{"formula": "Al5P3As2", "sg": "R3m, no. 160", "xc": "HSE06", "computed energy band gap [eV]": 1.93}
{"formula": "titanium tungsten oxide TiWO5", "sg": "Amm2, no. 38", "xc": "PBEsol", "computed energy band gap [eV]": 0.00}
{"formula": "BaB2PbO6", "sg": "R-3, no. 148", "case": "+3% biaxial strain parallel to (10-10), zero out-of-plane strain", "xc": "HSE06", "computed energy band gap [eV]": 3.12}
{"formula": "HfTa2Pt2S10", "sg": "C2/m", "case": "+1.5% biaxial strain in the (100) plane, other dimensions held", "xc": "HSE06+D3(BJ)", "computed energy band gap [eV]": 0.00}
{"formula": "Ga3AlSb3As", "sg": "Cm", "xc": "HSE06", "computed energy band gap [eV]": 0.92}
{"formula": "zirconium aluminum silicide ZrAl2Si", "sg": "Cmcm, no. 63", "xc": "LDA (VWN)", "computed energy band gap [eV]": 0.00}
{"formula": "rubidium auride", "sg": "Fm-3m, no. 225", "case": "cell parameters taken from CsAu", "xc": "RS-DDH", "computed energy band gap [eV]": 3.71}
{"formula": "Ag2ZnAsS4", "sg": "I-42m, no. 121", "case": "cell parameters taken from Cu2ZnAsS4", "xc": "WC", "computed energy band gap [eV]": 0.00}
{"formula": "scandium tungsten nitride ScWN3", "sg": "Ama2, no. 40", "xc": "HSE06", "computed energy band gap [eV]": 2.16}
{"formula": "thortveitite-type scandium digermanate", "case": "+1.5% biaxial strain parallel to (100), zero out-of-plane strain", "xc": "HSE06", "computed energy band gap [eV]": 6.11}
{"formula": "TiSe", "sg": "P63/mmc", "case": "+0.5% uniaxial strain along [0001]", "xc": "LDA", "computed energy band gap [eV]": 0.00}
{"formula": "CuTl2PS2", "sg": "I-4m2, no. 119", "case": "cell parameters taken from CuIn2PS2", "xc": "WC", "computed energy band gap [eV]": 0.00}
{"formula": "Co8N", "sg": "Fm-3m", "case": "+4.5% shear strain between [001] and [110]", "xc": "HSE06", "computed energy band gap [eV]": 0.00}
{"formula": "titanium germanide Ti2Ge", "sg": "I4/mcm, no. 140", "xc": "vdW-DF-cx", "computed energy band gap [eV]": 0.00}
{"formula": "strontium hafnium oxide", "sg": "R-3, no. 148", "xc": "r²SCAN", "computed energy band gap [eV]": 5.21, "measured": "SrHfO3 (cubic perovskite, Pm-3m): band gap 6.1 eV"}
{"formula": "intermetallic NiAg2", "sg": "I4/mmm, no. 139", "xc": "HSEsol", "computed energy band gap [eV]": 0.00}
{"formula": "SnSb2Te4", "sg": "R-3m, no. 166", "case": "uniaxial [1-100] strain of -1.5%, laterally clamped", "xc": "LC-ωPBE", "computed energy band gap [eV]": 3.40}
{"formula": "Ga3Al2P2Sb3", "sg": "R3m", "case": "+2.25% shear strain between [11-20] and [1-100]", "xc": "HSE06", "computed energy band gap [eV]": 0.67}
{"formula": "yttrium palladium arsenide YPd2As2", "sg": "P-3m1, no. 164", "xc": "HSE06", "computed energy band gap [eV]": 0.00}
{"formula": "germanium(IV) oxide", "sg": "I41/amd, no. 141", "xc": "HISS", "computed energy band gap [eV]": 6.11, "measured": "GeO2 (rutile, P42/mnm): band gap 4.68 eV (10 K, optical absorption)"}
{"formula": "Ag2CdGeSe2Te2", "sg": "C2, no. 5", "case": "+0.5% axial strain in the [010] direction", "xc": "HSE06", "computed energy band gap [eV]": 0.73}
{"formula": "AuRhS2", "sg": "R-3m", "xc": "GW (G0W0@r²SCAN)", "computed energy band gap [eV]": 1.58}
{"formula": "rhenium diboride", "sg": "R-3m, no. 166", "case": "+1.6% biaxial strain parallel to (10-10), zero out-of-plane strain", "xc": "r²SCAN", "computed energy band gap [eV]": 0.00}
{"formula": "Mg3NSb", "sg": "Pm-3m, no. 221", "xc": "PBE0-1/3", "computed energy band gap [eV]": 2.50, "measured": "Mg3NSb (Pm-3m): smallest direct gap 1.3 eV (film, 295 K, optical absorption onset)"}
{"formula": "intermetallic HfPdCu", "sg": "I4mm, no. 107", "xc": "r²SCAN+SOC", "computed energy band gap [eV]": 0.00}
{"formula": "lanthanum yttrium scandium oxide La2YScO6", "sg": "P1, no. 1", "xc": "M08-HX", "computed energy band gap [eV]": 7.96}
{"formula": "SBr", "sg": "Aea2, no. 41", "xc": "HISS+SOC", "computed energy band gap [eV]": 3.89}
{"formula": "Ba2Ta2Se2OF2", "sg": "I4/mmm", "xc": "HSE06", "computed energy band gap [eV]": 0.00}
{"formula": "delta-Sb2Te", "case": "+0.8% axial strain in the [1-100] direction", "xc": "r²SCAN+D3(BJ)", "computed energy band gap [eV]": 0.00}
{"formula": "intermetallic Ca6AgAuGa4", "sg": "I4/mmm, no. 139", "xc": "SOGGA", "computed energy band gap [eV]": 0.00}
{"formula": "strontium tin oxide", "sg": "Cmcm, no. 63", "case": "+0.8% axial strain in the [100] direction", "xc": "TASK", "computed energy band gap [eV]": 3.97, "measured": "unstrained SrSnO3 (orthorhombic, Pnma): optical gap 3.88 eV (powder, UV-Vis reflectance)"}
{"formula": "BeZn5S4Se2", "sg": "P3m1, no. 156", "xc": "r²SCAN+rVV10", "computed energy band gap [eV]": 2.33}